First-principles data

NbV (space group Fd3̄m, cubic), lattice parameters set to TaNb values
functional: HSE06
remark: doubtful; without LO-TO splitting
highest phonon wavenumber at q = 0 (without LO–TO splitting): 187 cm^-1

PtSnHfSe₆ (space group Cm, monoclinic)
functional: r2SCAN+D3(BJ)
conduction-band effective mass: 0.79 m0

monoclinic Y₂O₃ (space group C2/m, monoclinic), +1.5% uniaxial deformation along [100]
functional: PBEsol
remark: without LO-TO splitting
highest phonon wavenumber at q = 0 (without LO–TO splitting): 599 cm^-1
experiment: unstrained Y2O3 (Ia-3): highest zone-centre phonon = 592 cm⁻¹ (powder, Raman)

Ga3AlPAs3 (space group Pmm2)
functional: r2SCAN
ΔHf: -0.5 eV per atom

corundum-type V₂O₃, under biaxial strain of -1.2% in the (101̄0) plane
functional: r2SCAN
softest optical mode frequency at q = 0 (negative if unstable): 137.0 cm^-1

ZrPtSSe3 (space group P3m1), +0.75% biaxial strain in the (0001) plane
functional: SCAN+rVV10
volume: 23 Å3/atom

Sn₂Co₂Si (space group P3̄m1, trigonal)
functional: PBEsol
remark: doubtful: two programs disagree under PBEsol
c-axis unscreened plasma energy: 4.025 eV
ρλ along the c-axis: 14.34 10⁻¹⁶ Ω m²

ordered Mo₀.₅W₀.₅Au₅ (space group C2/m, monoclinic)
functional: PBEsol
energy relative to the composition-weighted average of WAu₅ and MoAu₅ in their Cmmm forms: -0.724 meV/atom
ν_VRH: 0.398
polycrystalline longitudinal sound velocity: 3.570 km/s
transverse acoustic velocity vT in polycrystalline form: 1.471 km/s
elastic Debye temperature θD: 193.4 K